Calculated properties

[PW91] Si₃Sn (R3m, #160), under uniaxial strain of +0.5% in the [11-20] direction (remark: doubtful: the gap is so narrow that the bands may be crossed or inverted): calculated min. direct gap = 0.316 eV
[revPBE] Li₂NbO₆V (R3, #146): calculated min. direct gap = 2.705 eV
[PBEsol] Ba₂InO₆Ta (P4/mmm, #123), (110)-plane biaxial strain: -1.5%: calculated min. direct gap = 1.812 eV
[WC] HfS₂, ultrathin sheet: calculated min. direct gap = 1.993 eV
[PBEsol] SnO2 (Pbcn), on the lattice of TiO2: calculated min. direct gap = 2.419 eV; vs experimental value: SnO2 (Pbcn): band gap 3.74 eV (film, optical transmission)
[PBE] wurtzite ILi: calculated min. direct gap = 4.469 eV; vs experimental value: ILi (P63mc): optical gap 6.12 eV (film, exciton spectrum)
[HSE06@PBE] wurtzite BN, under uniaxial strain of +3% in the [0001] direction: calculated min. direct gap = 9.257 eV; vs experimental value: BN (hexagonal (layered), P63/mmc): smallest direct gap 6.42 eV (film, 300 K, photocurrent excitation spectroscopy)
[HSE06@PBE] anatase HfO₂: calculated min. direct gap = 6.510 eV; vs experimental value: HfO2 (phase not stated): smallest direct gap 5.9 eV